Calculated properties

Crystal & Symmetry & Case & Theory & Result & lab value \\
\hline
ScMo7 & Im-3m & - & PBEsol & formation energy 0.0 eV/atom & - \\
Li2FeIO6 & R-3 & - & derived from r2SCAN+U and from harmonic phonons (PBEsol) & harmonic volumetric specific heat at 298 K calculated with PBEsol 3.19 MJ/(m³·K) & - \\
LiNa2F3 & C2/m & - & r2SCAN & V/N 11 Å3/atom & - \\
Bi2Mn2Mg & P-3m1 & - & r2SCAN+rVV10 & net spin moment 0.0 μB/atom & - \\
disilver telluride & P21/c & - & HSE06 & V/N 26 Å3/atom & volume 22.58 Å³/atom (295 K, diffraction) \\
Li4AgF5 & C2/m & - & r2SCAN & mass density 3.92 g/cc; ΔE vs. competing phases 50 meV per atom; cohesive energy (E_coh) 4.07 eV/atom & - \\
PtBa2S3 & Immm & - & r2SCAN+rVV10 & formation energy -1.7 eV/atom & - \\
AlNaSiO4 & Pna21 & - & r2SCAN, of the electrons alone, at long wavelengths & Δn 0.011; index of refraction (n) 1.526 & AlNaSiO4 (high carnegieite, cubic): refractive index 1.51 (at 589 nm, high-temperature form); AlNaSiO4 (nepheline, P63): size of the birefringence 0.005 (single crystal, at 589 nm) \\
AlPtIrLi & P4/nmm & - & r2SCAN & computed band gap Eg 0.0 eV & - \\
SnInPS & P3m1 & - & r2SCAN+rVV10 & conduction-band density of states effective mass 0.19 m0; m*e along the lightest axis 0.14 m0; electron effective mass in the heaviest direction 0.24 m0; CB to CB+1 separation ΔE at the CBM k-point 1.60 eV; m*_DOS,h 1.54 m0; smallest principal effective mass of holes 0.15 m0 & - \\
TaInTl2Te4 & I-42m & - & r2SCAN+rVV10 & mass density 7.19 g/cc; ΔE vs. competing phases 122 meV per atom; cohesive energy (E_coh) 3.52 eV/atom & - \\
vacancy-ordered double perovskite HfRb2Br6 & Fm-3m & - & r2SCAN+rVV10 & hole effective mass in the heaviest direction 1.48 m0; splitting between the top two valence bands at the VBM 0.00 eV; minimum CB to CB+1 separation ΔE_min around the CBM 0.00 eV; closest approach in energy of the top valence band to the next lower band around the VBM 0.00 eV; magnitude of the exchange splitting of the conduction band edge 0.00 eV; depth of the highest opposite-spin valence state below the valence band maximum 0.00 eV & - \\
Ca2ThP2Br2 & R-3m & - & HSE06 & computed direct band gap 2.02 eV & - \\
tin(II) sulfate & Pnma & - & G0W0 with spin-orbit coupling & computed band gap Eg 6.5 eV & - \\
Mo2TaS6 & Cm & - & r2SCAN & V/N 19 Å3/atom & - \\
Li2RhAu & Pmm2 & no spin & r2SCAN & formation energy -0.3 eV/atom & - \\
Cd2IBr3 & Pmn21 & - & HSE06+D3 & net spin moment 0.0 μB/atom & - \\
HgTl4Te3 & I4/mcm & - & r2SCAN+rVV10 & formation energy -0.3 eV/atom & - \\
LiH2SeI & Pmma & - & r2SCAN+rVV10 & V/N 21 Å3/atom & - \\
CaLiN & F-43m & - & the Bethe-Salpeter equation (on r2SCAN's bands) & BSE binding energy of the lowest singlet exciton 0.461 eV; splitting between the lowest singlet and the lowest bright exciton 69 meV; total oscillator strength of the lowest bright exciton 3.41 per nm³; singlet–triplet exchange splitting of the lowest exciton 10.5 meV & - \\
LiYCu2P2 & P-3m1 & - & r2SCAN & mass density 5.27 g/cc; ΔE vs. competing phases -36 meV per atom; cohesive energy (E_coh) 4.28 eV/atom; total DOS at the Fermi energy 0.05 per eV per atom & - \\
MoZr6Sb2 & P-62m & - & PBEsol & net spin moment 0.0 μB/atom & - \\
Be2Sc3Si2As & P-6m2 & - & r2SCAN+rVV10 & formation energy -0.8 eV/atom & - \\
Ga4BiAsTe4 & P3m1 & temperature: 300 & Boltzmann equation in PET-MAD (on a structure that the potential relaxed and DFT didn't) & phonon mean-free-path at a normalised accumulated thermal conductivity of 0.5 at room temperature (Peierls–Boltzmann equation, ML interatomic potential) 121.8 nm & - \\